{"compound": "Cu3FeS4", "space_group": "P-43m", "method": "DFT-PBEsol", "polycrystalline Poisson's ratio ν (Hill average)": 0.286, "isotropic aggregate VP [km s⁻¹]": 4.186, "aggregate shear-wave velocity VS [km s⁻¹]": 2.292, "elastic Debye temperature θD [K]": 289.5}
{"compound": "rock-salt InP", "space_group": "Fm-3m", "method": "DFT-PBEsol", "polycrystalline Poisson's ratio ν (Hill average)": 0.302, "isotropic aggregate VP [km s⁻¹]": 4.790, "aggregate shear-wave velocity VS [km s⁻¹]": 2.550, "elastic Debye temperature θD [K]": 310.7, "measured": "InP (F-43m): longitudinal speed of sound = 5.13 km/s; InP (zincblende, F-43m): Poisson's ratio = 0.37 (single crystal, 300 K, stress and strain within (111) plane, derived from measured elastic constants, ultrasound velocity), transverse speed of sound = 3.103 km/s (300 K, one of two shear modes), Debye temperature = 321 K (300 K)"}
{"compound": "cubic FeKO3", "space_group": "#221", "method": "CHGNet 0.3.0 (machine-learned potential)", "polycrystalline Poisson's ratio ν (Hill average)": 0.291, "isotropic aggregate VP [km s⁻¹]": 7.071, "aggregate shear-wave velocity VS [km s⁻¹]": 3.841, "elastic Debye temperature θD [K]": 554.5}
{"compound": "B2 AlPd", "method": "DFT-PBEsol", "polycrystalline Poisson's ratio ν (Hill average)": 0.354, "isotropic aggregate VP [km s⁻¹]": 5.578, "aggregate shear-wave velocity VS [km s⁻¹]": 2.654, "elastic Debye temperature θD [K]": 368.0}
{"compound": "LiRuNiGa", "space_group": "F-43m", "method": "SevenNet-l3i5 (machine-learned potential)", "polycrystalline Poisson's ratio ν (Hill average)": 0.384, "isotropic aggregate VP [km s⁻¹]": 5.356, "aggregate shear-wave velocity VS [km s⁻¹]": 2.325, "elastic Debye temperature θD [K]": 336.0}
{"compound": "rock-salt SrO", "space_group": "#225", "method": "AM05", "polycrystalline Poisson's ratio ν (Hill average)": 0.226, "isotropic aggregate VP [km s⁻¹]": 5.900, "aggregate shear-wave velocity VS [km s⁻¹]": 3.512, "elastic Debye temperature θD [K]": 449.6, "measured": "Poisson's ratio = 0.21, longitudinal speed of sound = 5.674 km/s (rock salt, single crystal, 300 K, Hill average from single-crystal constants, ultrasonic pulse), transverse speed of sound = 3.43 km/s (rock salt, single crystal, 300 K, Hill average from single-crystal constants, ultrasonic pulse), Debye temperature = 437.8 K (rock salt, 298 K, from elastic constants, Hill average of single-crystal elastic constants, ultrasonic pulse)"}
{"compound": "C15 TaV2", "space_group": "Fd-3m", "method": "vdW-DF2", "polycrystalline Poisson's ratio ν (Hill average)": 0.391, "isotropic aggregate VP [km s⁻¹]": 4.924, "aggregate shear-wave velocity VS [km s⁻¹]": 2.086, "elastic Debye temperature θD [K]": 279.4, "measured": "Poisson's ratio = 0.375 (300 K, resonant ultrasound spectroscopy), Debye temperature = 295 K (polycrystal, from elastic constants, resonant ultrasound spectroscopy)"}
{"compound": "cubic Co4TiZr", "space_group": "#216", "method": "DFT-r2SCAN", "polycrystalline Poisson's ratio ν (Hill average)": 0.295, "isotropic aggregate VP [km s⁻¹]": 6.526, "aggregate shear-wave velocity VS [km s⁻¹]": 3.517, "elastic Debye temperature θD [K]": 502.1}
{"compound": "cubic AlIrFeTi", "space_group": "#216", "method": "PET-OMat-S (machine-learned potential)", "polycrystalline Poisson's ratio ν (Hill average)": 0.262, "isotropic aggregate VP [km s⁻¹]": 5.977, "aggregate shear-wave velocity VS [km s⁻¹]": 3.393, "elastic Debye temperature θD [K]": 473.3}
{"compound": "cubic Ru3V", "space_group": "#221", "method": "MACE-MPA-0 (machine-learned potential)", "polycrystalline Poisson's ratio ν (Hill average)": 0.312, "isotropic aggregate VP [km s⁻¹]": 6.221, "aggregate shear-wave velocity VS [km s⁻¹]": 3.249, "elastic Debye temperature θD [K]": 451.3}
{"compound": "Y2CdAg", "space_group": "Fm-3m", "method": "PET-OMAD-S (machine-learned potential)", "polycrystalline Poisson's ratio ν (Hill average)": 0.345, "isotropic aggregate VP [km s⁻¹]": 3.669, "aggregate shear-wave velocity VS [km s⁻¹]": 1.786, "elastic Debye temperature θD [K]": 207.1}
{"compound": "NaSrSb", "space_group": "F-43m", "method": "DFT-PBEsol", "polycrystalline Poisson's ratio ν (Hill average)": 0.276, "isotropic aggregate VP [km s⁻¹]": 3.548, "aggregate shear-wave velocity VS [km s⁻¹]": 1.974, "elastic Debye temperature θD [K]": 198.2}